chalcopyrite MgSiAs$_{2}$; r2SCAN+rVV10; formation energy: -0.41 eV/atom
seifertite (SiO$_{2}$) (space group Pbcn, orthorhombic); DFT (r2SCAN); formation energy: -2.82 eV/atom [measured: SiO2 (α-tridymite): formation enthalpy = -909.06 kJ/mol, or -3.1406 eV/atom (298 K)]
α-quartz GeO2 (space group P3221); DFT (LDA) (remark: doubtful: it includes the strain energy of another functional's geometry); formation energy: -1.85 eV/atom [measured: formation enthalpy = -550 kJ/mol (298 K, thermochemical tables)]
Pd3Zn (space group P63/mmc); PW91 (remark: doubtful: it includes the strain energy of another functional's geometry); formation energy: -0.30 eV/atom
Zr$_{4}$CN (space group Cmmm, orthorhombic); DFT (PBE) (remark: doubtful: it includes the strain energy of another functional's geometry); formation energy: -0.96 eV/atom
Cs$_{4}$BiNbBr$_{4}$Cl$_{8}$ (space group C2/m, monoclinic); MACE-MPA-0 (machine-learned potential); formation energy: -1.63 eV/atom
ordered K$_{0.5}$Li$_{0.5}$Ta$_{0.5}$Nb$_{0.5}$O$_{3}$ (space group R3, rhombohedral); DFT (r2SCAN) (remark: doubtful: it includes the strain energy of another functional's geometry); formation energy: -2.77 eV/atom
ordered SrZr$_{0.5}$Ti$_{0.5}$O$_{3}$ (space group P4/mmm, tetragonal); DFT (PBEsol); formation energy: -3.27 eV/atom
Ta$_{2}$NbN$_{3}$ (space group P-62m, hexagonal); DFT (PBE) (remark: doubtful: it includes the strain energy of another functional's geometry); formation energy: -1.16 eV/atom
In$_{2}$Y$_{3}$Al$_{3}$N$_{8}$ (space group Pm, monoclinic); PET-OMat-S+D3(BJ) (machine-learned potential); formation energy: -1.12 eV/atom
Zr$_{2}$AlAsTe$_{2}$ (space group P-4m2, tetragonal); rev-vdW-DF2; formation energy: -0.92 eV/atom
ordered Mg$_{0.5}$Cd$_{0.5}$Cl$_{2}$ (space group C2/m, monoclinic); PBE+D3(BJ); formation energy: -1.58 eV/atom
ordered Zn$_{0.5}$Cd$_{0.5}$S$_{0.25}$Se$_{0.25}$Te$_{0.5}$ (space group Pmm2, orthorhombic); DFT (PBE); formation energy: -0.53 eV/atom
Hf$_{2}$TiSe$_{6}$ (space group R-3, rhombohedral), freestanding sheet, 1 layer thick; PBE+D3(BJ); formation energy: -1.14 eV/atom
Hf2NbTaTiC5 (space group Imm2); DFT (PBEsol); formation energy: -0.86 eV/atom
YTaO$_{4}$ (space group P2$_{1}$/c, monoclinic); DFT (PBEsol); formation energy: -3.30 eV/atom [measured: YTaO4 (M' monoclinic, P2/c): formation enthalpy = -2067 kJ/mol (powder, 298 K, oxide melt solution calorimetry with literature oxide enthalpies)]